Computed values

crystal, symmetry, system, experiment, functional, volume per atom [Å³/atom]
Au, -, -, "volume = 16.88 Å³/atom (293 K, diffraction)", MS2, 16.9
antifluorite Li2Se, Fm-3m, -1% (111) biaxial strain, unstrained Li2Se (Fm-3m): volume = 18.05 Å³/atom (diffraction), MS2, 17.4
MgZn2O3, I4/mmm, -, -, PBEsol, 9.6
Cd2ZnS3, I-4m2, -, -, PBE, 23.9
VMoN2, Pmm2, -, -, PET-OMat-S (machine-learned potential), 9.4
OsO2, P42/mnm, -, volume = 10.75 Å³/atom (diffraction), optB88-vdW, 10.8
Sn2GeSi, P-4m2, -, -, SevenNet-l3i5 (machine-learned potential), 28.0
c-BP, -, +1.2% (001) biaxial strain, unstrained BP (F-43m): volume = 11.68 Å³/atom (diffraction), PBEsol, 11.8
AuAg2In, P3m1, -, -, PBEsol, 18.1
Ge3Si, P-4m2, -, -, r2SCAN, 22.1
CaTl, R-3m, -, CaTl (Pm-3m): volume = 28.47 Å³/atom (diffraction), optB88-vdW, 29.3
SrIr2, Fd-3m, -, -, r2SCAN+SOC, 19.0